| Formula | Space group | System | lab value | Functional | Volume [Å³/atom] |
|---|---|---|---|---|---|
| cubic Li3Sb | - | (001) in-plane biaxial strain of +2% | unstrained Li3Sb (Fm-3m): volume 17.75 Å³/atom (diffraction) | DFT-r2SCAN | 17.8 |
| NaK3Br4 | Cmmm | - | - | DFT-PBEsol | 32.8 |
| Mg2CdHg4S7 | #160 | - | - | DFT-r2SCAN | 25.0 |
| NbO2 | #12 | - | NbO2 (I41/a): volume 11.72 Å³/atom (diffraction) | DFT (LDA) | 12.7 |
| Al2InGa2As5 | #8 | (010) in-plane biaxial strain of -2.4% | - | PET-OMAD-S+D3(BJ) (machine-learned potential) | 22.4 |
| CrIrS | #63 | - | - | vdW-DF2 | 18.3 |
| NiGaSn | #216 | - | - | vdW-DF3-opt1 | 17.3 |
| Sc6Lu2InS3 | #12 | - | - | DFT-PBEsol | 21.2 |
| Zr3InC | Pm-3m | - | - | HSE03 | 18.9 |
| BaPb3F8 | #221 | - | - | DFT-HSE06 | 18.1 |
| Cs2RbRhF6 | #148 | - | - | DFT-PBEsol | 19.4 |
| LiScSeTe | #156 | - | - | PET-MAD-S 1.6 (machine-learned potential) | 25.6 |
| CuBC4N4 | #215 | (001) in-plane biaxial strain of -2.4% | - | DFT-r2SCAN | 15.5 |
| ZrPt6Si4 | #187 | - | - | DFT-HSE06 | 15.1 |
| SrCuSeF | P4/nmm | - | volume 18.25 Å³/atom (diffraction) | DFT-HSE06 | 18.4 |
| Re2SSeTe2 | #160 | - | - | rVV10 | 23.0 |
| Nb3Ru | C2/m | - | - | BEEF-vdW | 16.9 |
| InAlPAs | R3m | - | - | DFT-r2SCAN | 24.2 |
| HfSiS4 | I41/amd | - | - | PET-OMat-S (machine-learned potential) | 21.2 |
| HfPtGe2 | #129 | - | - | DFT-PBEsol | 16.7 |
| Sc3AlN4 | Pm-3m | at 4 GPa | - | DFT-HSE06 | 10.5 |
| tetragonal BaO2 | I4/mmm | - | volume 16.33 Å³/atom (diffraction) | PET-MAD-S 1.6 (machine-learned potential) | 16.5 |
| Mg2BiN3 | #36 | - | - | DFT-r2SCAN | 14.4 |
| TaRuAs | #216 | (111) in-plane biaxial strain of +1.5% | - | SCAN | 17.4 |
| ZrPtSe2Te2 | #156 | - | - | SCAN+rVV10 | 25.7 |
| Hg2Cu3S5 | #160 | - | - | DFT-HSE06 | 20.4 |
| TaZn3 | #221 | - | - | DFT-r2SCAN | 14.7 |
| Li2InGaSe4 | #82 | +3% axial strain in the [001] direction | - | PET-OMat-S (machine-learned potential) | 25.7 |
| Hf2InAlC | #123 | - | - | DFT (LDA) | 16.1 |
| TaP | #109 | - | - | revTPSS | 15.5 |
| Mg2AsP3 | #5 | - | - | DFT-r2SCAN | 22.2 |
| OsGa3 | #136 | - | - | DFT-PBEsol | 17.7 |